Crystal	Space group	Method	Result	measured
perovskite RbVF3	-	r2SCAN+rVV10	formation enthalpy -3.14 eV per atom	-
DyPd2Sn	Fm-3m	DFT (PBE)	average volume per atom 19.6 Å³ per atom	volume = 18.97 Å³/atom (diffraction)